HSE06 gives orthorhombic SnCu2S3 in #44 a volume per atom of 20.3 Å³ per atom. As measured, SnCu2S3 (Cc) has a volume of 20.06 Å³/atom (293 K, diffraction).
PBEsol gives orthorhombic InAgMg2S4 in #42 a volume per atom of 23.1 Å³ per atom.
rev-vdW-DF2 predicts that tetragonal Zr4SiGeAs2Te4 in #121 has a volume per atom of 21.8 Å³ per atom.
PET-OMat-S (machine-learned potential) gives Pt3Cu2Al3 in P4mm a volume per atom of 14.6 Å³ per atom.
SevenNet-l3i5 (machine-learned potential) predicts that orthorhombic LuYLa2O4Te2 in #38 has a volume per atom of 20.8 Å³ per atom.
optPBE-vdW gives orthorhombic Mg8SeTe7 in #25 a volume per atom of 33.5 Å³ per atom.
CHGNet 0.3.0 (machine-learned potential) predicts that orthorhombic EuLiO2 in #62 has a volume per atom of 13.5 Å³ per atom.
r²SCAN+rVV10 gives rhombohedral CrV4 in #166 a volume per atom of 12.7 Å³ per atom.
r²SCAN+SOC gives orthorhombic InZrSb2 in #38 a volume per atom of 25.1 Å³ per atom.
MACE-MPA-0 (machine-learned potential) gives LaCoSnN in P4/nmm a volume per atom of 18.1 Å³ per atom.
MACE-MPA-0 (machine-learned potential) predicts that monoclinic Co4Nb3Ta in #6 has a volume per atom of 14.4 Å³ per atom.
PBEsol gives Fe2Co3Pd3 in P3m1 a volume per atom of 12.5 Å³ per atom.
PET-OMAD-S (machine-learned potential) predicts that Sc4CS3 in Cmmm has a volume per atom of 16.0 Å³ per atom.
PBEsol predicts that tetragonal K2Rb2OBr2 in #139 has a volume per atom of 32.4 Å³ per atom.
r²SCAN+D3(BJ)+SOC gives tetragonal SnAlZn2Ba in #107 a volume per atom of 23.6 Å³ per atom.
PBEsol gives monoclinic Au2In3Sb5 in #12 a volume per atom of 25.5 Å³ per atom.
SevenNet-0 (machine-learned potential) gives Sr4Li4CuAg3O8 in Pm a volume per atom of 15.5 Å³ per atom.
HSE06 predicts that monoclinic Ga3AlNi2Y2 in #8 has a volume per atom of 17.3 Å³ per atom.
SG4 predicts that monoclinic Y3CaLi2S6 in #12 has a volume per atom of 20.2 Å³ per atom.
PBEsol gives monoclinic AlCsSe2 in #15 a volume per atom of 33.2 Å³ per atom.
r²SCAN+D3(BJ) predicts that monoclinic Pd3Te2Se2 in #8 has a volume per atom of 21.1 Å³ per atom.
MACE-MPA-0 (machine-learned potential) predicts that orthorhombic TiTa4Hf3Si4 in #38 has a volume per atom of 17.0 Å³ per atom.
r2SCAN gives orthorhombic MoNb2SiGe in #26 a volume per atom of 15.8 Å³ per atom.
HSE06 gives monoclinic Li2BrI in #8 a volume per atom of 28.8 Å³ per atom.